Computed values

According to rev-vdW-DF2, a freestanding sheet of AsGeSe (Pnna) (thickness of 2 layers) has a calculated direct gap Eg,dir of 1.669 eV.

According to DFT-HSE06, cristobalite-type germania (P4₁2₁2) has a calculated direct gap Eg,dir of 5.106 eV. Experiment gives GeO2 (rutile, P42/mnm) a band gap of 4.68 eV (10 K, optical absorption).

At the HSEsol level, ordered Hf₀.₅Ti₀.₅O₂ (P4̄2₁m) shows a calculated direct gap Eg,dir of 4.067 eV.

At the PBE+D4 level, CaH₄Mg (P2₁/m) shows a calculated direct gap Eg,dir of 3.145 eV.